First-principles data

The (11-20) surface of SrLi4CTe [R3m] (6.4 Å film) was studied in HSE06 (remark: doubtful: the cells may differ in a second way, such as a distortion that only some of them made, so their differences needn't come from the stated change), where its computed band-gap energy equals 0.50 eV.

Within PBE+rVV10L, WMoGe2Si2 [Amm2] is found to have a computed band-gap energy of 0.00 eV.

Within RPBE, the (11-20) surface of Cd2HgS2Se [P3m1] (4.3 Å film) is found to have a computed band-gap energy of 2.07 eV.

Within r²SCAN, FePt₂Hg [P4/mmm] is found to have a computed band-gap energy of 0.00 eV.

As measured, Zr0.5Ti0.5O2 (alloy, Pbcn) has a band gap of 3.65 eV (diffuse reflectance at room temperature). ordered Zr₀.₅Ti₀.₅O₂ [Pmn2₁] was studied in PBEsol, where its computed band-gap energy equals 3.33 eV.

Measurements on bulk InTe (I4/mcm) find a band gap of 0.22 eV (polycrystal, optical absorption). an InTe(010) slab [C2/m] (8.8 Å thick) was studied in HSEsol, where its computed band-gap energy equals 1.00 eV.

Within HSE06@PBE, a phenacite-type Ge₃N₄(0001) slab (7.8 Å thick) is found to have a computed band-gap energy of 1.86 eV.

As measured, WS2 (R3m) has an optical gap of 1.95 eV (film, 1 layer, 295 K, micro-photoluminescence peak). A 2D sheet of 3R-WS₂ (4-layer) was studied in HSE03, where its computed band-gap energy equals 1.40 eV.

A 2D sheet of ordered Hf₀.₇₅Zr₀.₂₅S₂ [P2/m] (2-layer) was studied in HSE06@PBE, where its computed band-gap energy equals 2.04 eV.

InAl2P3 [Imm2] was studied in WC, where its computed band-gap energy equals 1.45 eV.

In experiments on ThSi2 (I41/amd), the band gap is 0 eV (ThSi2 type (tI12), a metal, no gap). ThSi2 [I41/amd] was studied in r²SCAN, where its computed band-gap energy equals 0.00 eV.

Within PBEsol, Hf₃Ge₃N₄O₆ [Amm2] is found to have a computed band-gap energy of 1.03 eV.